## NbTa2W2 in I4mm
MACE-MPA-0 (machine-learned potential) results
average volume per atom: 17.3 Å^3/atom

## Bi3Br2ISr6 in C2/m, +3% biaxial strain parallel to (001)
DFT-PBEsol results
average volume per atom: 38.1 Å^3/atom

## CsLiGeF6 in P312
HISS results
average volume per atom: 16.9 Å^3/atom

## BiCa2O6Sc in R3
PET-OMat-S (machine-learned potential) results
average volume per atom: 13.7 Å^3/atom

## CdPt6Rh3Zn2 in C2/m
DFT-HSE06 results
average volume per atom: 14.7 Å^3/atom

## Al2C2HfV3 in P3m1
rev-vdW-DF2 results
average volume per atom: 13.1 Å^3/atom

## magnesium germanium nitride in P3m1, uniaxial strain ∥ [0001]: -2%
DFT-PBEsol results
average volume per atom: 11.8 Å^3/atom

## CSi5 in P3m1, at 4 GPa
MACE-MPA-0 (machine-learned potential) results
average volume per atom: 16.3 Å^3/atom

## GeNaSb in P3m1
BEEF-vdW results
average volume per atom: 28.9 Å^3/atom

## BiKSr in P4/nmm
DFT-HSE06 results
average volume per atom: 46.3 Å^3/atom

## hafnium(IV) telluride in P63mc
DFT (LDA) results
average volume per atom: 28.1 Å^3/atom

## LiTlZrF6 in P312, +1.5% biaxial strain in the (0001) plane
MACE-MPA-0 (machine-learned potential) results
average volume per atom: 18.7 Å^3/atom

## BaP2Ru2 in Fmmm
DFT-r2SCAN results
average volume per atom: 19.9 Å^3/atom

## Ir3SrTi2 in P4/mmm
HISS results
average volume per atom: 17.0 Å^3/atom

## Ti3Pd5 in P4/mmm, -0.8% biaxial strain in the (110) plane
DFT-HSE06 results
average volume per atom: 15.1 Å^3/atom

## AsCa3I2MgP in Pm
DFT-r2SCAN results
average volume per atom: 29.5 Å^3/atom

## NbNi8V3 in Immm, +1% biaxial strain parallel to (001)
MS-PBEl results
average volume per atom: 11.9 Å^3/atom

## CuIn2Pd in P-3m1
DFT-HSE06 results
average volume per atom: 19.9 Å^3/atom

## Au2PRbTe4 in I222
r²SCAN+rVV10 results
average volume per atom: 33.9 Å^3/atom

## Ti4Co3Cu in Pmmm
DFT-PBEsol results
average volume per atom: 13.0 Å^3/atom

## AlGaMgSe2Te2 in C2
vdW-DF results
average volume per atom: 31.6 Å^3/atom

## Zn3PbTe4 in P-43m
DFT-HSE06 results
average volume per atom: 33.4 Å^3/atom

## ordered GaP0.5Sb0.5 in I-42d
HSE12 results
average volume per atom: 24.1 Å^3/atom

## InGaAlN3 in P3m1
DFT-r2SCAN results
average volume per atom: 12.4 Å^3/atom

## silicon dioxide in I-4
MACE-MPA-0+D3(BJ) (machine-learned potential) results
remark: doubtful
average volume per atom: 15.6 Å^3/atom
experiment: SiO2 (P3221): volume 13.03 Å³/atom (diffraction)

## HfV2N3 in P-6m2
DFT-r2SCAN results
average volume per atom: 9.5 Å^3/atom

## Cd4Hg2S3Te3 in Cm
vdW-DF3-opt1 results
average volume per atom: 29.9 Å^3/atom

## ordered Mg0.75Zn0.25S in R-3m
r²SCAN+D3(BJ) results
average volume per atom: 16.9 Å^3/atom

## ZnTlAlSe3Te in P1
PET-OMat-S (machine-learned potential) results
average volume per atom: 28.7 Å^3/atom

## α-cadmium diphosphide
DFT-r2SCAN results
average volume per atom: 23.4 Å^3/atom
experiment: volume 23.07 Å³/atom (diffraction)

## PtSSn in Pca21
AM05 results
average volume per atom: 19.2 Å^3/atom

## BiCu2O6Y in R3
PET-OMat-S (machine-learned potential) results
average volume per atom: 11.7 Å^3/atom